Computed values

We ran PBEsol on AgCuS [Pnma] and found that its cell length a is 7.897 angstrom, its lattice parameter b is 3.952 angstrom, its lattice constant c is 6.533 angstrom, its theoretical density is 6.629 g/cm^3 and its average nearest-neighbor distance ⟨dNN⟩ is 2.307 angstrom. In the lab, AgCuS (stromeyerite, Cmcm) shows a density of 6.26 g/cm³ (calculated from X-ray cell).
When ZrVO4 [Pmc21] (no spin) is calculated with PBEsol, the cell length a is 3.854 angstrom, the lattice parameter b is 9.086 angstrom, the lattice constant c is 5.864 angstrom, the theoretical density is 3.334 g/cm^3 and the average nearest-neighbor distance ⟨dNN⟩ is 1.864 angstrom.
When AlBAs2 [I2_12_12_1] (uniaxial strain ε = -2% along [001]) is calculated with r2SCAN, the cell length a is 5.281 angstrom, the lattice parameter b is 5.386 angstrom, the lattice constant c is 20.04 angstrom, the theoretical density is 4.373 g/cm^3, the average nearest-neighbor distance ⟨dNN⟩ is 2.195 angstrom and the shortest As–X distance (X in the first shell) is 2.116 angstrom.
When ordered Zr0.4Ti0.6N [C2/m] is calculated with PBE, the cell length a is 10.33 angstrom, the lattice parameter b is 3.108 angstrom, the lattice constant c is 7.636 angstrom, the theoretical density is 6.160 g/cm^3, the average nearest-neighbor distance ⟨dNN⟩ is 2.145 angstrom and the cell angle beta (conventional cell) is 119.5 degrees.
When GeSiN2O [Cc] (+1% uniaxial strain along [010]) is calculated with PBEsol, the cell length a is 9.129 angstrom, the lattice parameter b is 5.702 angstrom, the lattice constant c is 4.988 angstrom, the theoretical density is 3.703 g/cm^3, the average nearest-neighbor distance ⟨dNN⟩ is 1.699 angstrom and the shortest Ge–X distance (X in the first shell) is 1.765 angstrom.
When ordered Sc0.5Ga0.5N [P3m1] (biaxial ε∥ = +2%, (11-20) plane) is calculated with PBE, the cell length a is 3.429 angstrom, the lattice constant c is 5.419 angstrom, the theoretical density is 4.373 g/cm^3, the average nearest-neighbor distance ⟨dNN⟩ is 2.020 angstrom, the shortest N–X distance (X in the first shell) is 1.986 angstrom and the distance from N to its farthest first-shell neighbor is 2.175 angstrom.
When BeLa2P2Te [P-6m2] is calculated with PBE, the cell length a is 4.595 angstrom, the lattice constant c is 10.56 angstrom, the theoretical density is 4.098 g/cm^3 and the average nearest-neighbor distance ⟨dNN⟩ is 2.524 angstrom.
We ran PBE on Tm2Ni3Si5 [Ibam] and found that its cell length a is 9.571 angstrom, its lattice parameter b is 11.03 angstrom and its lattice constant c is 5.597 angstrom.
When ScIn3Al2N6 [P3m1] (uniaxial strain ε = +3% along [0001]) is calculated with PBEsol, the cell length a is 3.357 angstrom, the lattice constant c is 16.92 angstrom, the theoretical density is 5.306 g/cm^3, the average nearest-neighbor distance ⟨dNN⟩ is 2.018 angstrom, the shortest In–X distance (X in the first shell) is 2.115 angstrom and the distance from In to its farthest first-shell neighbor is 2.221 angstrom.
When CaBi3 [Pm-3m] is calculated with PBEsol, the cell length a is 4.917 angstrom, the theoretical density is 9.318 g/cm^3 and the average nearest-neighbor distance ⟨dNN⟩ is 3.477 angstrom.
When ScZrGa2 [Pmmm] is calculated with PBEsol, the cell length a is 3.044 angstrom, the lattice parameter b is 3.925 angstrom, the lattice constant c is 6.055 angstrom, the theoretical density is 6.326 g/cm^3, the average nearest-neighbor distance ⟨dNN⟩ is 2.904 angstrom and the shortest Sc–X distance (X in the first shell) is 2.899 angstrom.
We ran PBE on rhombohedral LiNbO3 [R3c] (uniaxial strain ε = -0.5% along [1-100]) and found that its cell length a is 5.168 angstrom, its lattice constant c is 14.02 angstrom, its theoretical density is 4.529 g/cm^3, its average nearest-neighbor distance ⟨dNN⟩ is 1.921 angstrom, its shortest O–X distance (X in the first shell) is 1.882 angstrom and its distance from O to its farthest first-shell neighbor is 2.274 angstrom. Experimentally, unstrained LiNbO3 (R3c) has a = 5.148, c = 13.863 Å (297 K). Experimentally, unstrained LiNbO3 (trigonal 3m, R3c) has a density of 4.64 g/cm³ (single crystal).
When wurtzite InN [P6_3mc] is calculated with PBEsol, the cell length a is 3.537 angstrom, the lattice constant c is 5.714 angstrom, the theoretical density is 6.911 g/cm^3, the average nearest-neighbor distance ⟨dNN⟩ is 2.156 angstrom, the shortest In–X distance (X in the first shell) is 2.156 angstrom and the distance from In to its farthest first-shell neighbor is 2.165 angstrom. When it is measured, a = 3.533, c = 5.692 Å and the density is 6.89 g/cm³ (hexagonal).
When Bi2SiO5 [Cmc2_1] is calculated with PBE, the cell length a is 15.44 angstrom, the lattice parameter b is 5.569 angstrom, the lattice constant c is 5.415 angstrom, the theoretical density is 7.506 g/cm^3, the average nearest-neighbor distance ⟨dNN⟩ is 1.916 angstrom and the shortest O–X distance (X in the first shell) is 1.623 angstrom. Experimentally, it has a = 15.19, c = 5.314 Å (on the paper's own axes).
We ran PBE on CuAu-ordered GaP0.5As0.5 (biaxial ε∥ = +0.5%, (001) plane) and found that its cell length a is 3.997 angstrom, its lattice constant c is 5.600 angstrom, its theoretical density is 4.554 g/cm^3, its average nearest-neighbor distance ⟨dNN⟩ is 2.426 angstrom, its shortest P–X distance (X in the first shell) is 2.411 angstrom and its distance from P to its farthest first-shell neighbor is 2.411 angstrom.
When Re2WMoO12 [P4mm] (biaxial ε∥ = +1.6%, (001) plane) is calculated with PBEsol, the cell length a is 5.401 angstrom, the lattice constant c is 7.518 angstrom, the theoretical density is 6.392 g/cm^3, the average nearest-neighbor distance ⟨dNN⟩ is 1.880 angstrom, the shortest W–X distance (X in the first shell) is 1.891 angstrom and the distance from W to its farthest first-shell neighbor is 1.928 angstrom.
We ran PBE+U on Gd3Ag4Ge [I4/mcm] and found that its cell length a is 8.039 angstrom and its lattice constant c is 11.79 angstrom.
When IrPtGe2 [Pmn2_1] (P = 12 GPa) is calculated with r2SCAN, the cell length a is 3.601 angstrom, the lattice parameter b is 5.482 angstrom, the lattice constant c is 6.099 angstrom, the theoretical density is 14.69 g/cm^3, the average nearest-neighbor distance ⟨dNN⟩ is 2.443 angstrom and the shortest Ir–X distance (X in the first shell) is 2.452 angstrom.
We ran PBEsol on IrCo2Ni [P2_1/m] and found that its cell length a is 5.058 angstrom, its lattice parameter b is 2.576 angstrom, its lattice constant c is 7.034 angstrom, its theoretical density is 13.37 g/cm^3, its average nearest-neighbor distance ⟨dNN⟩ is 2.456 angstrom and its cell angle beta (conventional cell) is 90.47 degrees.
We ran PBE on Y12Ni6Pb [Im-3] and found that its cell length a is 9.743 angstrom.
When Ni12Ga3Sn [P4/mmm] is calculated with PBE, the cell length a is 3.627 angstrom and the lattice constant c is 14.35 angstrom.
When ordered W0.5Mo0.5O3 [P4/nmm] (biaxial ε∥ = +0.5%, (001) plane) is calculated with r2SCAN, the cell length a is 5.321 angstrom, the lattice constant c is 7.998 angstrom, the theoretical density is 5.512 g/cm^3, the average nearest-neighbor distance ⟨dNN⟩ is 1.815 angstrom, the shortest W–X distance (X in the first shell) is 1.741 angstrom and the distance from W to its farthest first-shell neighbor is 1.908 angstrom.
When Mg2CdZnTe4 [P3m1] (P3m1 order with 20% unlike pairs) is calculated with PBEsol, the cell length a is 4.488 angstrom, the lattice constant c is 14.78 angstrom, the theoretical density is 4.747 g/cm^3 and the average nearest-neighbor distance ⟨dNN⟩ is 2.730 angstrom.
When ordered MoS0.25Se1.75 [Cm] (P = 2 GPa) is calculated with PBE+D3(BJ), the cell length a is 25.41 angstrom, the lattice parameter b is 3.240 angstrom, the lattice constant c is 5.609 angstrom, the theoretical density is 7.143 g/cm^3, the average nearest-neighbor distance ⟨dNN⟩ is 2.487 angstrom and the shortest S–X distance (X in the first shell) is 2.396 angstrom.